Calculated properties

Task: estimate the SevenNet-l3i5 (machine-learned potential) result for HfNbMo2 [P2/m].
Answer: V/N 17.7 Å^3/atom

Q: What does PW91 give for CdZn3O4 [Cm]?
A: The directionally averaged hole effective mass (harmonic mean) is 0.298 mₑ.

Task: estimate the PBEsol result for MgCd2MnS4 [Pm, no. 6] (+5.4% shear deformation between [100] and [001]).
Answer: avg. NN distance rNN 2.434 Å, shortest Cd–X distance (X in the first shell) 2.507 Å and maximum distance from Cd to its first-shell neighbors 2.527 Å

Q: What does PBE give for Y4AlN5 [C2/m, no. 12] (using the Sc4AlN5 cell parameters) (remark: doubtful)?
A: The DOS within ~0.2 eV of EF is 0.027 states/eV per atom.

Task: estimate the PBE result for ordered Sn0.25Si0.25Ge0.5 [P3m1, no. 156] (under uniaxial strain of +1.2% in the [11-20] direction).
Answer: ΔE vs. the undeformed cell 1.157 meV/atom and tension-positive uniaxial stress 1.163 GPa

Task: estimate the PBEsol result for a 2D slab of NiTa2S4 (using the LiTa2S4 cell parameters).
Answer: avg. NN distance rNN 2.411 Å, separation of the outermost nuclei along the surface normal 8.881 Å and mean distance d_avg of the 6 nearest atoms from the Ni site 2.339 Å

Task: estimate the PBEsol result for Ni4MgPb [P-6m2, no. 187] (P = 10 GPa).
Answer: cell parameter a 4.170 Å, unit-cell edge length c 5.039 Å, mass per unit volume 10.20 g/cc, avg. NN distance rNN 2.415 Å and mean distance d_avg of the 11 nearest atoms from the Pb site 2.608 Å

When unstrained Cu2NiSn (Fm-3m) is measured, the volume is 13.26 Å³/atom (diffraction).
Task: estimate the MACE-MPA-0 (machine-learned potential) result for Cu2NiSn [Pm] (+0.5% uniaxial strain along [100]).
Answer: V/N 13.9 Å^3/atom

Q: What does PBE+D3 give for rhombohedral Bi2Se3?
A: The lowest zone-centre optic mode frequency (negative when imaginary) is 43.64 1/cm.

Q: What does revPBE give for a 2D slab of ordered W0.5Mo0.5S2 (strained +1.5% along both in-plane axes)?
A: The ionisation energy is 5.69 eV.

Q: What does PBE give for ordered In0.5Al0.5BSb2 [Cm, no. 8] (-3% biaxial (001) strain at constant perpendicular cell length)?
A: The theoretical band gap Eg is 0.00 eV.

Task: estimate the PET-OMat-S (machine-learned potential) result for TlBiS2 [R-3m, no. 166] (-3.6% axial strain along [11-20] at fixed cross-section).
Answer: ΔE vs. the undeformed cell 8.845 meV/atom and tension-positive uniaxial stress -2.927 GPa